Calculated properties

At the r2SCAN+rVV10 level, Cl<sub>4</sub>Pa (No. 141) shows a maximum phonon frequency of 325 cm⁻¹, a mean vibrational frequency of 157 cm⁻¹, a Debye temperature from the mean phonon frequency of 301 K, a widest phononic band gap of 9 cm⁻¹, a zero-point energy of 29.1 meV/atom and a c<sub>V</sub>(298 K) of 0.315 J/(g K).
According to r2SCAN, perovskite F<sub>3</sub>KMg has a maximum phonon frequency of 567 cm⁻¹, a highest longitudinal-optic mode frequency at the Brillouin zone centre of 567 cm⁻¹, a mean vibrational frequency of 265 cm⁻¹, a Debye temperature from the mean phonon frequency of 509 K, a widest phononic band gap of 0 cm⁻¹ and a zero-point energy of 49.4 meV/atom. Experiment gives it a Debye temperature of 547 K (295 K, from elastic constants, from the room-temperature average sound velocity listed by Poirier).
According to r2SCAN+rVV10, AlCa<sub>2</sub>InSe<sub>5</sub> (No. 36) has a maximum phonon frequency of 435 cm⁻¹, a highest longitudinal-optic mode frequency at the Brillouin zone centre of 434 cm⁻¹, a mean vibrational frequency of 154 cm⁻¹, a Debye temperature from the mean phonon frequency of 295 K, a widest phononic band gap of 97 cm⁻¹ and a zero-point energy of 28.6 meV/atom.
At the r2SCAN level, F<sub>3</sub>Ga<sub>2</sub>O<sub>9</sub>P<sub>3</sub> (No. 176) shows a maximum phonon frequency of 1322 cm⁻¹, a highest longitudinal-optic mode frequency at the Brillouin zone centre of 1322 cm⁻¹, a mean vibrational frequency of 495 cm⁻¹, a Debye temperature from the mean phonon frequency of 950 K, a widest phononic band gap of 281 cm⁻¹ and a zero-point energy of 92.1 meV/atom.
At the r2SCAN level, AlFeS<sub>7</sub>Tb<sub>3</sub> (No. 173) shows a maximum phonon frequency of 496 cm⁻¹, a highest longitudinal-optic mode frequency at the Brillouin zone centre of 495 cm⁻¹, a mean vibrational frequency of 207 cm⁻¹, a Debye temperature from the mean phonon frequency of 396 K, a widest phononic band gap of 69 cm⁻¹ and a zero-point energy of 38.4 meV/atom.
According to r2SCAN, NiS<sub>6</sub>Ti<sub>3</sub> (No. 148) has a maximum phonon frequency of 403 cm⁻¹, a mean vibrational frequency of 234 cm⁻¹, a Debye temperature from the mean phonon frequency of 448 K, a widest phononic band gap of 19 cm⁻¹, a zero-point energy of 43.5 meV/atom and a c<sub>V</sub>(298 K) of 0.563 J/(g K).
At the r2SCAN+rVV10 level, AlRb<sub>6</sub>Sb<sub>3</sub> (No. 11) shows a maximum phonon frequency of 339 cm⁻¹, a highest longitudinal-optic mode frequency at the Brillouin zone centre of 339 cm⁻¹, a mean vibrational frequency of 88 cm⁻¹, a Debye temperature from the mean phonon frequency of 168 K, a widest phononic band gap of 109 cm⁻¹ and a zero-point energy of 16.3 meV/atom.
At the r2SCAN+U+rVV10 level, Cr<sub>2</sub>F<sub>12</sub>Mg (No. 2) shows a maximum phonon frequency of 801 cm⁻¹, a highest longitudinal-optic mode frequency at the Brillouin zone centre of 801 cm⁻¹, a mean vibrational frequency of 338 cm⁻¹, a Debye temperature from the mean phonon frequency of 649 K, a widest phononic band gap of 37 cm⁻¹ and a zero-point energy of 62.9 meV/atom.
At the r2SCAN+U level, orthorhombic Fe<sub>2</sub>Mo<sub>3</sub>O<sub>12</sub> shows a maximum phonon frequency of 1003 cm⁻¹, a highest longitudinal-optic mode frequency at the Brillouin zone centre of 1003 cm⁻¹, a mean vibrational frequency of 385 cm⁻¹, a Debye temperature from the mean phonon frequency of 738 K, a widest phononic band gap of 366 cm⁻¹ and a zero-point energy of 71.5 meV/atom. In experiments on Fe2Mo3O12 (P21/c), the Debye temperature is 250 K (Mossbauer).
According to r2SCAN, AlBa<sub>2</sub>H<sub>7</sub> (No. 15) has a maximum phonon frequency of 1553 cm⁻¹, a highest longitudinal-optic mode frequency at the Brillouin zone centre of 1552 cm⁻¹, a mean vibrational frequency of 706 cm⁻¹, a Debye temperature from the mean phonon frequency of 1354 K, a widest phononic band gap of 194 cm⁻¹ and a zero-point energy of 131.2 meV/atom.
According to r2SCAN, GeSb<sub>2</sub>Ti<sub>5</sub> (No. 140) has a maximum phonon frequency of 340 cm⁻¹, a mean vibrational frequency of 194 cm⁻¹, a Debye temperature from the mean phonon frequency of 372 K, a widest phononic band gap of 0 cm⁻¹, a zero-point energy of 36.0 meV/atom and a c<sub>V</sub>(298 K) of 0.332 J/(g K).
At the r2SCAN+U level, AsCrInO<sub>6</sub> (No. 102) (remark: has imaginary modes; may be too low, without LO-TO splitting) shows a maximum phonon frequency of 829 cm⁻¹.